First-principles data

Task: estimate the HSE06+D3 result for NOCl in Cm.
Answer: theoretical smallest valence-to-conduction band separation at the same k-point 3.33 eV, theoretical density 1.86 g/cm³ and energy relative to competing phases 172 meV/atom

Q: What does r2SCAN+U give for Yb<sub>3</sub>Fe<sub>5</sub>O<sub>12</sub> garnet?
A: The theoretical smallest valence-to-conduction band separation at the same k-point is 0.49 eV.

Task: estimate the HSE06 result for Zn<sub>2</sub>NCl in Pna2<sub>1</sub>.
Answer: theoretical smallest valence-to-conduction band separation at the same k-point 3.54 eV
Experimentally, it has a band gap of 3.21 eV.

Task: estimate the HSE06 result for the magnesium vanadium oxide MgVO<sub>2</sub> in R-3m.
Answer: theoretical smallest valence-to-conduction band separation at the same k-point 3.44 eV and theoretical density 4.65 g/cm³

Task: estimate the HSE06 result for HfO2 in Pca21.
Answer: theoretical smallest valence-to-conduction band separation at the same k-point 6.33 eV
As measured, HfO2 (phase not stated) has a smallest direct gap of 5.9 eV.

Q: What does HSE06 give for the magnesium chromium niobium oxide Mg<sub>2</sub>CrNbO<sub>6</sub> in R3?
A: The theoretical smallest valence-to-conduction band separation at the same k-point is 4.12 eV.

Q: What does PBE give for BiCdO<sub>2</sub>Cl in P2<sub>1</sub>/m?
A: The theoretical smallest valence-to-conduction band separation at the same k-point is 3.10 eV.

Task: estimate the HSE06 result for the manganese chromium fluoride MnCrF<sub>6</sub> in I4/mmm.
Answer: theoretical smallest valence-to-conduction band separation at the same k-point 3.19 eV

Q: What does HSE06 give for TlPrTe2 in R-3m (remark: 4f levels left out)?
A: The theoretical smallest valence-to-conduction band separation at the same k-point is 1.82 eV.

Q: What does PBE give for the potassium lanthanum tantalum oxide KLa<sub>2</sub>TaO<sub>6</sub> in P2<sub>1</sub>/c?
A: The theoretical smallest valence-to-conduction band separation at the same k-point is 3.96 eV.

Task: estimate the PBE result for Ba2LuTaO6 in Fm-3m.
Answer: theoretical smallest valence-to-conduction band separation at the same k-point 3.50 eV

Task: estimate the HSE06+D3 result for N3S3Cl3 in R3m.
Answer: theoretical smallest valence-to-conduction band separation at the same k-point 4.29 eV, theoretical density 2.08 g/cm³ and energy relative to competing phases 425 meV/atom
When N3S3Cl3 (phase not stated) is measured, the density is 2.09 g/cm³.